## NbO2Br (niobium dioxide bromide) (Pnma)
r2SCAN+rVV10 results
atomic volume: 17.3 Å³/atom

## InIrLu (Pnma)
r2SCAN results
atomic volume: 20.4 Å³/atom

## CRh3Sc (Pm-3m)
r2SCAN results
atomic volume: 13.5 Å³/atom

## BaCu2MnO6 (R-3)
r2SCAN+U results
atomic volume: 13.6 Å³/atom

## BiFS (R-3m)
r2SCAN+rVV10 results
atomic volume: 21.7 Å³/atom

## AlCsO4Si (F-43m)
r2SCAN results
atomic volume: 16.8 Å³/atom
lab value: AlCsO4Si (Pna21): volume 16.22 Å³/atom (diffraction)

## CoLuNi (Imma)
r2SCAN results
atomic volume: 14.5 Å³/atom

## Zn2P2O7 (Pmn21)
r2SCAN results
atomic volume: 15.7 Å³/atom
lab value: Zn2P2O7 (C2/c): volume 11.02 Å³/atom (350 K, diffraction)

## Ag4BaS3 (P-1)
r2SCAN+rVV10 results
atomic volume: 22.7 Å³/atom

## Cs2PdPt2S4 (Fmmm)
r2SCAN results
atomic volume: 27.3 Å³/atom

## InMgY (P-62m)
PBE results
atomic volume: 25.6 Å³/atom

## Bi3Er3Ni2 (Imm2)
r2SCAN results
atomic volume: 24.1 Å³/atom

## BaCsGe4Rh4 (Cmmm)
r2SCAN results
atomic volume: 22.8 Å³/atom

## B4V3W (Amm2)
r2SCAN results
atomic volume: 9.3 Å³/atom

## rock-salt cobaltous oxide (Fm-3m)
r2SCAN+U results
atomic volume: 9.7 Å³/atom
lab value: volume 9.68 Å³/atom (diffraction)

## BaCuSb (P63/mmc)
PBE results
atomic volume: 29.6 Å³/atom